{"formula": "PbTi2O5", "sg": "Pmmn, orthorhombic", "xc": "r2SCAN", "remark": "without LO-TO splitting", "highest Γ-point phonon frequency [cm^-1]": 870}
{"formula": "Nb3Fe", "sg": "Fm-3m", "xc": "MACE-MPA-0 (machine-learned potential)", "remark": "without LO-TO splitting", "highest Γ-point phonon frequency [cm^-1]": 234}
{"formula": "NiAs-type BaO", "sg": "P63/mmc", "case": "-2% biaxial strain in the (11-20) plane", "xc": "rigid-ion Morse (force field)", "remark": "without LO-TO splitting", "highest Γ-point phonon frequency [cm^-1]": 480, "measured": "unstrained BaO (Fm-3m): highest zone-centre phonon 146 cm⁻¹ (infrared TO mode)"}
{"formula": "Y2In2S", "sg": "R-3m, rhombohedral", "case": "-1% biaxial strain in the (0001) plane", "xc": "PET-MAD-S 1.6 (machine-learned potential)", "remark": "without LO-TO splitting", "highest Γ-point phonon frequency [cm^-1]": 323}
{"formula": "Cd2Zn2S3Te", "sg": "R3m, rhombohedral", "case": "-2% biaxial strain in the (0001) plane", "xc": "r2SCAN", "remark": "without LO-TO splitting", "highest Γ-point phonon frequency [cm^-1]": 336}
{"formula": "Cd4HgTe5", "sg": "I-4, tetragonal", "xc": "Stillinger-Weber (force field)", "remark": "without LO-TO splitting", "highest Γ-point phonon frequency [cm^-1]": 200}
{"formula": "B2 RhIn", "case": "-0.8% biaxial strain in the (110) plane", "xc": "HSE06", "remark": "without LO-TO splitting", "highest Γ-point phonon frequency [cm^-1]": 187}
{"formula": "MgZnS2", "sg": "I-42d, tetragonal", "xc": "HISS", "remark": "without LO-TO splitting", "highest Γ-point phonon frequency [cm^-1]": 360}
{"formula": "Ni5Cu", "sg": "P4/mmm, tetragonal", "xc": "MACE-MPA-0 (machine-learned potential)", "remark": "without LO-TO splitting", "highest Γ-point phonon frequency [cm^-1]": 268}
{"formula": "iron thiochromite (FeCr2S4)", "sg": "C2/m, monoclinic", "xc": "r2SCAN", "remark": "without LO-TO splitting", "highest Γ-point phonon frequency [cm^-1]": 446, "measured": "FeCr2S4 (cubic spinel, Fd-3m): highest zone-centre phonon 380 cm⁻¹ (single crystal, FIR reflectivity)"}
{"formula": "Pb2SeTe", "sg": "Pmm2", "case": "+2.4% uniaxial strain along [010]", "xc": "GFN1-xTB (tight binding)", "remark": "without LO-TO splitting", "highest Γ-point phonon frequency [cm^-1]": 139}
{"formula": "SrCaAuSb", "sg": "F-43m, cubic", "case": "+1.5% uniaxial strain along [100]", "xc": "r2SCAN", "remark": "without LO-TO splitting", "highest Γ-point phonon frequency [cm^-1]": 151}
{"formula": "CsKZrF6", "sg": "P312, trigonal", "xc": "PBEsol", "remark": "without LO-TO splitting", "highest Γ-point phonon frequency [cm^-1]": 559}
{"formula": "Ni2Cd3", "sg": "P-3m1", "case": "on the lattice of Pd2Cd3", "xc": "r2SCAN", "remark": "without LO-TO splitting", "highest Γ-point phonon frequency [cm^-1]": 160}
{"formula": "Sr3ZnO", "sg": "Pm-3m, cubic", "xc": "r2SCAN", "remark": "without LO-TO splitting", "highest Γ-point phonon frequency [cm^-1]": 233}
{"formula": "Hg3ZnS4", "sg": "I-42m, tetragonal", "xc": "GAM", "remark": "without LO-TO splitting", "highest Γ-point phonon frequency [cm^-1]": 264}
{"formula": "BaLaZn3In", "sg": "P3m1", "xc": "PBEsol", "remark": "without LO-TO splitting", "highest Γ-point phonon frequency [cm^-1]": 169}
{"formula": "YGaO2Se", "sg": "P4mm", "xc": "HSE06", "remark": "without LO-TO splitting", "highest Γ-point phonon frequency [cm^-1]": 548}
{"formula": "cesium metaniobate (CsNbO3)", "sg": "R3m, rhombohedral", "xc": "HSE06", "remark": "without LO-TO splitting", "highest Γ-point phonon frequency [cm^-1]": 723}
{"formula": "BaInFeF6", "sg": "P3m1, trigonal", "xc": "HSE06", "remark": "without LO-TO splitting", "highest Γ-point phonon frequency [cm^-1]": 514}
{"formula": "Pb3Se2Te", "sg": "Imm2, orthorhombic", "case": "on the lattice of Hg3Se2Te", "xc": "optB88-vdW", "remark": "without LO-TO splitting", "highest Γ-point phonon frequency [cm^-1]": 161}
{"formula": "Ba2HgAuAs2", "sg": "P-6m2", "xc": "r2SCAN", "remark": "without LO-TO splitting", "highest Γ-point phonon frequency [cm^-1]": 138}
{"formula": "Mg2Y6Ga3Si", "sg": "I4mm, tetragonal", "case": "-1.6% biaxial strain in the (001) plane", "xc": "r2SCAN", "remark": "without LO-TO splitting", "highest Γ-point phonon frequency [cm^-1]": 244}
{"formula": "Zr4C5", "sg": "I4/m, tetragonal", "case": "on the lattice of Ti4C5", "xc": "r2SCAN", "remark": "without LO-TO splitting", "highest Γ-point phonon frequency [cm^-1]": 742}